| Formula | Space group | System | Theory | Remark | Result | measured |
|---|---|---|---|---|---|---|
| ordered Al0.75Ga0.25N | Pm-3m, no. 221 | neutral N-site vacancy (V(N)) (next to 4 Al and 2 Ga), 32-atom cell | DFT (PBEsol) | - | theoretical maximum gap around the Fermi energy 1.682 eV; theoretical energy gap between occupied and unoccupied states 0.000 eV | Al0.75Ga0.25N (alloy, P63mc): band gap = 5.2 eV (film, doped, 295 K, photoluminescence) |
| α-HgS | - | Se replacing S (Se(S)), 1 in 12 | PBE+D3(BJ) | - | theoretical maximum gap around the Fermi energy 1.152 eV; theoretical energy gap between occupied and unoccupied states 1.152 eV | undoped HgS (α (cinnabar, hexagonal), P3121): band gap = 2.0 eV |
| Al2CS | R3m | - | hybrid DFT (HSE06) | - | theoretical maximum gap around the Fermi energy 1.698 eV; theoretical energy gap between occupied and unoccupied states 1.698 eV | - |
| ordered Al0.75In0.25N | Pm-3m, no. 221 | - | HSEsol | - | theoretical maximum gap around the Fermi energy 3.301 eV; theoretical energy gap between occupied and unoccupied states 3.301 eV | - |
| 6H-ZnS | - | - | B3LYP | - | theoretical maximum gap around the Fermi energy 3.845 eV; theoretical energy gap between occupied and unoccupied states 3.845 eV | band gap = 3.84 eV (6H) |
| ZnInAlO4 | R3m, no. 160 | neutral Al-site vacancy (V(Al)), 49-atom cell | HSE03 | - | theoretical maximum gap around the Fermi energy 2.312 eV; theoretical energy gap between occupied and unoccupied states 0.128 eV; net μ_spin per cell 3 μ_B; largest on-site spin moment 0.539 μ_B | - |
| ordered Si0.25Ge0.75O2 | C2, no. 5 | B replacing Si (B(Si)), 1 in 4 | PBEsol+D3(BJ) | - | theoretical maximum gap around the Fermi energy 3.355 eV; theoretical energy gap between occupied and unoccupied states 0.341 eV | - |
| ZrO2 | Pnma, no. 62 | neutral Zr-site vacancy (V(Zr)), 24-atom cell | PBE0@PBE | - | theoretical maximum gap around the Fermi energy 3.062 eV; theoretical energy gap between occupied and unoccupied states 2.676 eV; net μ_spin per cell 4 μ_B; largest on-site spin moment 0.513 μ_B | ZrO2 (phase not stated): band gap = 5.8 eV (gate oxide) |
| ScSnSbTe4 | R3m, no. 160 | - | optB88-vdW | - | theoretical maximum gap around the Fermi energy 0.432 eV; theoretical energy gap between occupied and unoccupied states 0.432 eV | - |
| CuAgIn2S4 | P-4m2 | neutral In vacancy, 32-atom cell | r2SCAN+D3(BJ)-ATM | - | theoretical maximum gap around the Fermi energy 0.668 eV; theoretical energy gap between occupied and unoccupied states 0.000 eV | - |
| 2H-WSe2 | - | neutral Se-site vacancy (V(Se)), under +0.8% of biaxial strain in the (0001) plane, 24-atom cell | PBE+D3(BJ) | - | theoretical maximum gap around the Fermi energy 0.447 eV; theoretical energy gap between occupied and unoccupied states 0.447 eV | undoped WSe2 (layer-type, P63/mmc): band gap = 1.2 eV |
| YSi2NbO8 | I-4, no. 82 | B replacing Si (B(Si)) (site 2 of 2), 1 in 4 | DFT (PBEsol) | - | theoretical maximum gap around the Fermi energy 2.216 eV; theoretical energy gap between occupied and unoccupied states 0.000 eV | - |
| CsCaH3 | R-3m, no. 166 | under -1% of biaxial strain in the (111) plane (on the ordered crystal's own axes) | HSEsol | - | theoretical maximum gap around the Fermi energy 3.968 eV; theoretical energy gap between occupied and unoccupied states 3.968 eV | - |
| Al4AsN3 | P-43m, no. 215 | Si replacing N (Si(N)), 1 in 12 | hybrid DFT (HSE06) | - | theoretical maximum gap around the Fermi energy 0.287 eV; theoretical energy gap between occupied and unoccupied states 0.000 eV | - |
| ordered K0.4Na0.6Br | I4/mmm, no. 139 | Sr replacing K (Sr(K)), 1 in 10 | r2SCAN+D4 | - | theoretical maximum gap around the Fermi energy 4.639 eV; theoretical energy gap between occupied and unoccupied states 0.000 eV | - |
| ordered In0.5Al0.5P | P-4m2, no. 115 | - | PW91 | - | theoretical maximum gap around the Fermi energy 1.609 eV; theoretical energy gap between occupied and unoccupied states 1.609 eV | In0.5Al0.5P (zincblende random alloy, F-43m): smallest direct gap = 2.6 eV (film, low-temperature optical absorption) |
| Si | - | neutral Si self-interstitial (Si(i)), 54-atom cell | DFT (r2SCAN) | - | theoretical maximum gap around the Fermi energy 0.715 eV; theoretical energy gap between occupied and unoccupied states 0.000 eV | undoped Si (cubic, Fd-3m): band gap = 1.12 eV (298 K) |
| CdZn2S2Se | P3m1 | neutral O interstitial, 24-atom cell | PBE0@PBE | - | theoretical maximum gap around the Fermi energy 2.518 eV; theoretical energy gap between occupied and unoccupied states 2.518 eV | - |
| InAlPAs | Cc | - | HSE06@PBE | - | theoretical maximum gap around the Fermi energy 2.074 eV; theoretical energy gap between occupied and unoccupied states 2.074 eV | - |
| ordered Ge0.5Si2.5N4 | I-4, no. 82 | O replacing N (O(N)) (next to 1 Ge and 2 Si), 1 in 16 | DFT-LDA | - | theoretical maximum gap around the Fermi energy 1.615 eV; theoretical energy gap between occupied and unoccupied states 0.160 eV | - |
| In2Ga2AlN5 | Imm2, no. 44 | C replacing N (C(N)) (next to 2 Al and 2 In), 10% C | DFT (PBEsol) | doubtful: the moment doesn't fit the electron count, so bands are partly filled on this k-mesh | theoretical maximum gap around the Fermi energy 0.695 eV; theoretical energy gap between occupied and unoccupied states 0.000 eV | - |
| ordered Ge0.125Si0.875 | R3m, no. 160 | Sb replacing Ge (Sb(Ge)), 1 in 4 | DFT-LDA | - | theoretical maximum gap around the Fermi energy 0.323 eV; theoretical energy gap between occupied and unoccupied states 0.000 eV | - |
| ordered Mg0.75Zn0.25O | Pm-3m, no. 221 | - | r2SCAN+D3(BJ) | - | theoretical maximum gap around the Fermi energy 3.040 eV; theoretical energy gap between occupied and unoccupied states 3.040 eV | - |
| MgSiO3 | R32 | neutral Mg vacancy, 40-atom cell | HSE06@PBE | - | theoretical maximum gap around the Fermi energy 5.189 eV; theoretical energy gap between occupied and unoccupied states 0.234 eV; net μ_spin per cell 2 μ_B; largest on-site spin moment 0.221 μ_B | undoped MgSiO3 (enstatite, Pbca): band gap = 8.8 eV (300 K, normal-incidence specular reflectance) |